Calculated properties

polar orthorhombic Hf0.5Zr0.5O2 (space group 29) with cation-site Gd at 6.25% and compensating O vacancies on 1.56% of the O sublattice, (001) epitaxial film, +2% biaxial strain, alloy modeled by one Hf15Zr15Gd2O63 SQS; r2SCAN+rVV10 (remark: not checked against measurements); lattice constant a 5.374 angstrom; lattice parameter b 5.159 angstrom; c lattice parameter 5.036 angstrom
perovskite CaTiO3 with 1 Ga for Ti and 1 Nb for Ti in 8 formula units, lowest arrangement found, stress-free, space group P1, pseudocubic axes a ≤ b ≤ c; r2SCAN+rVV10 (remark: not checked against measurements); a 3.812 angstrom; b 3.823 angstrom; unit cell parameter c 3.826 angstrom; V/Z 55.76 Å3; mean interoctahedral B–X–B bond angle 153.6 °; greatest deviation of any interaxial angle from 90° 1.1 °
SrPtIn4 [Cmcm], axes a < c < b; r2SCAN meta-GGA; a 4.575 angstrom; b 17.150 angstrom; unit-cell parameter c 7.532 angstrom
wurtzite AlN with Ca on 16.7% of the cation sites and Ti on 16.7% of the cation sites, (0001) film at +2% biaxial strain, one quasi-random Al32Ca8Ti8N48 cell; r2SCAN meta-GGA (remark: not checked against measurements); lattice constant a 3.319 angstrom; c lattice parameter 5.013 angstrom
rock salt Zn0.67Mg0.33O with Ge on 2.08% of the cation sites and compensating vacancies on 2.08% of the cation sites, stress-free, one quasi-random Zn30Mg16GeO48 cell; r2SCAN meta-GGA (remark: not checked against measurements); lattice constant a 4.244 angstrom
In/Nb co-substituted Pca2₁ ZrO2 (In on 3.12% of cation sites, Nb on 3.12% of cation sites), no applied stress, one SQS realization with cell contents Zr30InNbO64; r2SCAN meta-GGA (remark: not checked against measurements); lattice constant a 5.287 angstrom; lattice parameter b 5.068 angstrom; c lattice parameter 5.096 angstrom
layered hexagonal (held flat) GaN with Y on 8.33% of the cation sites, clamped to the wurtzite phase's (0001) plane at -1% biaxial strain, one quasi-random Ga44Y4N48 cell; r2SCAN meta-GGA (remark: not checked against measurements); lattice constant a 3.207 angstrom; c lattice parameter 5.387 angstrom
perovskite compound SrTiO3, (001) epilayer, -0.5% equibiaxial strain, Cm symmetry, pseudocubic axes chosen so that a ≤ b; GGA-PBEsol (remark: not checked against measurements; its symmetry isn't settled); a 3.873 angstrom; b 3.873 angstrom; unit cell parameter c 3.918 angstrom; V/Z 58.77 Å3; mean interoctahedral B–X–B bond angle 171.4 °
Al0.75Sc0.25N:La (12.5 cat%), layered hexagonal structure with the layers fixed flat, no applied stress, one SQS realization with cell contents Al30Sc12La6N48; r2SCAN meta-GGA (remark: not checked against measurements); lattice constant a 3.565 angstrom; c lattice parameter 4.364 angstrom
B2 PdCu [Pm-3m, No. 221]; r2SCAN meta-GGA; a 2.980 angstrom [expt.: a = 2.988 Å]
AuCd-type MoIr, cell setting with b < a < c; GGA-PBEsol; a 4.412 angstrom; b 2.747 angstrom; unit-cell parameter c 4.794 angstrom [expt.: a = 4.429, b = 2.752, c = 4.804 Å (diffraction, on the paper's own axes)]
TiRuSi [Ima2, No. 46], with b the longest axis and c the shortest; r2SCAN meta-GGA; a 7.053 angstrom; b 11.143 angstrom; unit-cell parameter c 6.458 angstrom [expt.: a = 7.035, b = 11.192, c = 6.473 Å (diffraction, on the paper's own axes)]
perovskite (SrTiO3)_4 containing 3 substitutional Ba at Sr positions, lowest arrangement found, (001) film at -1% biaxial strain, space group Pm, pseudocubic axes a ≤ b; r2SCAN+rVV10 (remark: not checked against measurements; functionals give different space groups; for one orientation of the dopants); a 3.938 angstrom; b 3.938 angstrom; unit cell parameter c 4.035 angstrom; V/Z 62.59 Å3; mean interoctahedral B–X–B bond angle 173.7 °; greatest deviation of any interaxial angle from 90° 0.1 °
AlN:Gd (33.3 cat%), layered hexagonal structure with the layers fixed flat, in-plane cell vectors of the wurtzite phase's (0001) plane scaled by +2% biaxial strain, one special quasi-random Al32Gd16N48 cell; r2SCAN meta-GGA (remark: not checked against measurements); lattice constant a 3.423 angstrom; c lattice parameter 4.934 angstrom
Ta2N [P-3m1, No. 164]; RPBE; a 3.1148 angstrom; unit-cell parameter c 4.909 angstrom [expt.: a = 3.048, c = 4.918 Å (Mo2C type, pseudohexagonal)]
random bcc Mo0.5Ti0.5 alloy; r2SCAN meta-GGA (remark: this method probably overstates the magnetism); lattice constant a 3.176 angstrom; average Mo-Mo nearest-neighbor distance 2.714 angstrom; ⟨d(Mo-Ti)⟩ 2.739 angstrom; average Ti-Ti nearest-neighbor distance 2.827 angstrom
Sb-substituted wurtzite AlN (33.3% cation-site substitution), no applied stress, one SQS realization with cell contents Al32Sb16N48; r2SCAN meta-GGA (remark: not checked against measurements); lattice constant a 3.279 angstrom; c lattice parameter 5.353 angstrom
magnesium-doped ZnO, rocksalt phase, doping level 58.3% of cation sites, no applied stress, one SQS realization with cell contents Mg28Zn20O48; DFT-LDA (remark: not checked against measurements); lattice constant a 4.183 angstrom
L21 ScAg2In; RPBE; a 6.885 angstrom [expt.: a = 6.72 Å (diffraction)]
wurtzite ZnO with Li on 8.33% of the cation sites and Al on 8.33% of the cation sites, stress-free, one quasi-random Zn40Li4Al4O48 cell; r2SCAN meta-GGA (remark: not checked against measurements); lattice constant a 3.216 angstrom; c lattice parameter 5.161 angstrom
wurtzite-type AlN containing Hf at 6.25% of cation sites and charge-balancing cation vacancies at 2.08% of cation sites, (0001) epitaxial film, -2% biaxial strain, alloy modeled by one Al44Hf3N48 SQS; r2SCAN meta-GGA (remark: not checked against measurements); lattice constant a 3.079 angstrom; c lattice parameter 5.066 angstrom
HfO2:Sn (Pca2₁, Sn on 6.25% of cation sites), (111) epitaxial film, +2% biaxial strain, alloy modeled by one Hf30Sn2O64 SQS; GGA-PBEsol (remark: not checked against measurements); lattice constant a 5.293 angstrom; lattice parameter b 5.054 angstrom; c lattice parameter 5.075 angstrom
polar orthorhombic ZrO2 (space group 29) with cation-site La at 6.25% and compensating O vacancies on 1.56% of the O sublattice, (111) epitaxial film, -3% biaxial strain, alloy modeled by one Zr30La2O63 SQS; r2SCAN+rVV10 (remark: not checked against measurements); lattice constant a 5.233 angstrom; lattice parameter b 5.051 angstrom; c lattice parameter 5.109 angstrom
coherent periodic TiO2/GeO2 multilayer in the anatase structure with (001)-oriented layers, alternating 2 and 2 cation layers, stress-free, space group P21/m, axes of the ideal anatase cell with a ≤ b; r2SCAN+rVV10 (remark: not checked against measurements); a 3.694 angstrom; b 3.735 angstrom; unit cell parameter c 9.471 angstrom; V/Z 32.66 Å3; greatest deviation of any interaxial angle from 90° 0.2 °
perovskite compound LaScO3, relaxed to zero stress, Pnma symmetry, referred to the pseudocubic cell with a ≤ b ≤ c; DFT-LDA (remark: this method missed its lab check); a 3.982 angstrom; b 3.999 angstrom; unit cell parameter c 3.999 angstrom; V/Z 63.66 Å3
polar orthorhombic ZrO2 (space group 29) with cation-site Sr at 3.12% and compensating O vacancies on 1.56% of the O sublattice, (001) epitaxial film, 0% biaxial strain, alloy modeled by one Zr31SrO63 SQS; GGA-PBEsol (remark: not checked against measurements); lattice constant a 5.267 angstrom; lattice parameter b 5.056 angstrom; c lattice parameter 5.094 angstrom
polar orthorhombic Hf0.5Zr0.5O2 (space group 29) with cation-site Y at 6.25% and compensating O vacancies on 1.56% of the O sublattice, (111) epitaxial film, +1% biaxial strain, alloy modeled by one Hf15Zr15Y2O63 SQS; r2SCAN+rVV10 (remark: not checked against measurements); lattice constant a 5.279 angstrom; lattice parameter b 5.077 angstrom; c lattice parameter 5.112 angstrom
wurtzite-type Al0.67Sc0.33N containing 4.17 at.% substitutional arsenic on an anion basis, no applied stress, one SQS realization with cell contents Al32Sc16N46As2; DFT-LDA (remark: not checked against measurements); lattice constant a 3.266 angstrom; c lattice parameter 5.021 angstrom
polar orthorhombic HfO2 (space group 29) with cation-site Ga at 18.8% and compensating O vacancies on 4.69% of the O sublattice, no applied stress, one SQS realization with cell contents Hf26Ga6O61; r2SCAN+rVV10 (remark: not checked against measurements); lattice constant a 5.202 angstrom; lattice parameter b 4.989 angstrom; c lattice parameter 5.036 angstrom
layered hexagonal AlN (held flat) where O fills 12.5% of the anion sites and compensating vacancies fill 4.17% of the cation sites, supercell of Al46N42O6, σ_ij = 0 for all components; GGA-PBEsol (remark: not checked against measurements); lattice constant a 3.301 angstrom; c lattice parameter 4.122 angstrom
wurtzite GaN with Sc on 33.3% of the cation sites, with the dopants confined to every second basal plane, stress-free, Ga32Sc16N48 cell; HSE06 hybrid DFT; lattice constant a 3.300 angstrom; c lattice parameter 5.235 angstrom
Li-V co-doped wurtzite AlN with 16.7% Li and 16.7% V on the cation sites, no applied stress, one SQS realization with cell contents Al32Li8V8N48; r2SCAN+rVV10 (remark: not checked against measurements); lattice constant a 3.153 angstrom; c lattice parameter 4.932 angstrom